Computed values

Crystal; Space group; System; Method; Remark; Result; experiment
Bi₃Se₃O; P6₃/m; -; OFR2; doubtful: it includes the strain energy of another functional's geometry; ΔHf -0.5 eV/atom; -
ZrCo₆Ge₄Si₂; P6̄m2; +3% biaxial strain parallel to (0001); r²SCAN; -; ε⊥ (normal to the (0001) plane) -1.516 %; -
Ta3N5; Cmcm; +3% uniaxial strain along [100], other dimensions held; PET-OMAD-S (machine-learned potential); -; "strain energy per atom 13.74 meV/atom; uniaxial stress (tension positive) 11.30 GPa"; -
BeZnSeTe; Pmm2; -2% biaxial strain parallel to (010); r²SCAN; -; total (electronic + ionic) dielectric constant 9; -
HfNi₂Al₅; I4/mmm; -; r²SCAN; -; atomic volume 14 Å³ per atom; -
Sr₂RuS₄; I4/mmm; pressurized to 4 GPa; DFT-LDA; -; computed bandgap 0.0 eV; -
Fe₃Pt₂Ni₃; P4̄m2; -; revTPSS; -; net spin moment 1.5 μB per atom; -
Ga₃NAs₂; Imm2; -; r²SCAN; -; density of states within about 0.2 eV of the Fermi energy 0.020 states/eV per atom; -
VMo₄S₄Se₆; P3m1; -; r²SCAN+rVV10; doubtful; ΔHf -0.7 eV/atom; -
Y₂CoIr₂Ni; C2/m; -; RPA@r²SCAN; -; ΔHf -0.6 eV/atom; -
LaAlPAs; Cm; -; PET-OMat-S+D3(BJ) (machine-learned potential); without LO-TO splitting; top zone-centre optical mode 452 cm-1; -
VWTi₂C₄; R3̄m; -; r²SCAN; -; "length of lattice vector a 3.027 Å; c-axis length 29.88 Å; calculated density 7.951 g/cm³; mean NN distance 2.138 Å"; -
zircon-type LuCrO₄; -; magnetic moments reversed on every other (001) plane; r²SCAN; -; net spin moment 0.0 μB per atom; -
Ta₂VFe₃; P6₃/mmc; -; r²SCAN; doubtful; ΔHf -0.1 eV/atom; -
Co2Rh3Al3; P4/mmm; -; GGA-PBEsol; -; ΔHf -0.6 eV/atom; -
Sr6Pt2Au; P-31m; -; BLYP; -; computed bandgap 0.0 eV; -
RuCrSb₂; Pmc2₁; ↑↓↑↓ spin order; AM05; -; "density of states within about 0.4 eV of the Fermi energy 0.756 states/eV per atom; largest atomic spin magnetic moment 2.433 Bohr magnetons; total energy with respect to the solution started from parallel spins 103.3 meV per Cr atom"; -
SnCl₃F₃Si; C2/m; -; SevenNet-l3i5+D3(BJ) (machine-learned potential); without LO-TO splitting; top zone-centre optical mode 642 cm-1; -
stannite CZGeSe; -; -; HSE; -; atomic volume 22 Å³ per atom; volume = 21.73 Å³/atom (diffraction)
Ti4Pd4Cu4Ga2AlIn; I-42m; -; GGA-PBEsol; -; ΔHf -0.5 eV/atom; -
LiSmPd₂P₂; P3̄m1; fixed LiSmCu₂P₂ cell; GGA-PBEsol; -; net spin moment 0.9 μB per atom; -
MgHgCdS₃; P3m1; fixed MgHgZnS₃ cell; r²SCAN; -; harmonic mean of the directional hole effective masses 0.344 m₀; -
Ca₄As₂HBr; R3̄m; -; PET-OMat-S+D3(BJ) (machine-learned potential); -; "elastic tensor component C44 26.38 GPa; Poisson's ratio (Voigt–Reuss–Hill average) 0.271; aggregate compressional wave velocity VP 4.184 km s⁻¹; polycrystalline transverse sound velocity 2.345 km s⁻¹; Debye temperature ΘD from the average sound velocity 269.0 K"; -
CsBrF6; R-3m; +3% uniaxial strain along [0001], other dimensions held; GGA-PBEsol; doubtful; electron effective mass 2.79 m₀; -
C₁₀H₆Cl₂CuI₄N₂; P1̄; -; HSE06+D3(BJ); -; net spin moment 0.0 μB per atom; -
Ag₃Sn; P6₃/mmc; -1.6% biaxial strain parallel to (101̄0); GGA-PBEsol; doubtful; density of states within about 0.2 eV of the Fermi energy 0.264 states/eV per atom; -
InTlH6; Fm-3m; -; GGA-PBEsol; -; "density of states within about 0.2 eV of the Fermi energy 0.150 states/eV per atom; GH 21.36 GPa; VRH-averaged elastic modulus E 55.29 GPa; Poisson's ratio (Voigt–Reuss–Hill average) 0.294; aggregate compressional wave velocity VP 3.959 km s⁻¹; polycrystalline transverse sound velocity 2.138 km s⁻¹"; -
BeAg2SnSe4; I-4; -; GGA-PBEsol; -; harmonic mean of the directional hole effective masses 0.183 m₀; -
beryllium peroxide; Pa3̄; -; HSE12s; -; electron effective mass 1.33 m₀; -
Cs2BaIrO4; I-4m2; -; r²SCAN; not the ground state; electron effective mass 1.73 m₀; -
Ni₃Ga; I4/mmm; -; r²SCAN; -; bulk elastic modulus 204 GPa; -
YRu; Pm3̄m; [111] axis strained uniaxially by -0.75%; r²SCAN; -; atomic volume 19 Å³ per atom; -